Calculated properties

NbPF [Cmmm]; PBEsol; formation energy: -1.2 eV per atom
β-Fe2PO5; r2SCAN; cell parameter a: 5.340 Å; lattice constant c: 12.49 Å; volumetric mass density: 4.152 g cm⁻³; average nearest-neighbor distance ⟨d_NN⟩: 1.726 Å; shortest bond length from Fe to its first coordination sphere: 2.054 Å; maximum first-shell Fe–neighbour separation r_max: 2.060 Å [experiment: a = 5.342, c = 12.485 Å (17 K, diffraction); Fe2PO5 (Pnma): density = 4.18 g/cm³ (single crystal, direct density measurement)]